Calculated properties

HISS+SOC predicts that Mo_{Ge} in chalcopyrite magnesium germanium arsenide (1 out of 8) (remark: doubtful) has a computed widest gap near the Fermi level of 1.020 eV.

When bulk La2Ti2O7 (layered perovskite, P21) is measured, the band gap is 4.05 eV (powder, UV-Vis diffuse reflectance). HSE06 predicts that the (110) surface of La2Ti2O7 (C2/m) (17.3 Å film) has a computed smallest direct gap of 5.477 eV.

revTPSS gives orthorhombic Ta2Si (ditantalum silicide) (Pnma) a density of states within about 0.4 eV of the Fermi level of 0.359 states/eV per atom.

Measurements on GeS (Pnma) find a volume of 20.48 Å³/atom (diffraction). rev-vdW-DF2 gives orthorhombic GeS (germanium monosulfide) (Amm2) a volume of 21.3 Å³ per atom.

LDA predicts that the (11-20) surface of PdNi3 (R-3m) (7.7 Å film) has a work function of 4.63 eV.

HSE06 predicts that the (010) surface of orthorhombic beryllium silicon nitride (Pna2_1) (5.7 Å thick layer) has a mean distance to the nearest neighbour of 1.622 Å, a distance between the film's outermost nuclei of 4.648 Å and a shortest distance between two atoms of 1.590 Å.

HISS gives the (100) surface of tetragonal MgPt2In intermetallic (I4/mmm) (8.3 Å thick layer) (remark: doubtful: it includes the strain energy of another functional's geometry) a surface energy of 1.31 J/m².

PBEsol gives Li_{Ge} in cubic Fe3Ge (iron germanide) (Pm-3m) (1 out of 8) a substitution energy of 1.20 eV.